formula & symmetry & system & experiment & functional & result \\
\hline
WMo & No. 67 & - & - & MACE-MPA-0 (machine-learned potential) & G_H 135.8 GPa; Young's modulus (Voigt–Reuss–Hill average) 359.8 GPa; Poisson's ratio (Voigt–Reuss–Hill average) 0.324; speed of sound (longitudinal, polycrystalline) 5.971 km s⁻¹; v_t (polycrystal) 3.045 km s⁻¹; Θ_D (elastic) 404.3 K \\
PdCoGeSi & Pmn21 & - & - & DFT-PBE & enthalpy of formation -0.4 eV per atom \\
Ti2NbN3 & P-3m1 & - & - & PET-MAD-S 1.6 (machine-learned potential) & K_0 262 GPa \\
PbGe7 & No. 156 & - & - & SevenNet-0 (machine-learned potential) & enthalpy of formation 0.1 eV per atom \\
TaGa3 & No. 139 & +1% biaxial strain in the (001) plane & unstrained TaGa3 (D022, I4/mmm): a = 3.796, c = 8.704 Å & DFT-PBEsol & a-axis lattice constant 3.830 Å; c-axis lattice parameter 8.613 Å; mass per unit volume 10.25 g/cm3; mean NN distance 2.708 Å; shortest bond length from Ga to its first coordination sphere 2.708 Å; longest Ga–neighbour distance in the first coordination sphere 2.882 Å \\
simple cubic antimony & - & at 6 GPa & Sb (Pm-3m) at ambient pressure: volume 31.55 Å³/atom (diffraction) & DFT (LDA) & cell volume per atom 26 Å3/atom \\
CuGa2Al3O8 & Cm & +2.25% shear strain between [001] and [010] & - & SevenNet-l3i5 (machine-learned potential) & strain energy E_s 0.637 meV/atom; shearing stress 1.315 GPa \\
CdMnTi2O6 & No. 146 & - & - & MACE-MPA-0 (machine-learned potential) & stiffness matrix element C44 41.44 GPa; Poisson's ratio (Voigt–Reuss–Hill average) 0.347; speed of sound (longitudinal, polycrystalline) 6.874 km s⁻¹; v_t (polycrystal) 3.330 km s⁻¹; Θ_D (elastic) 489.8 K \\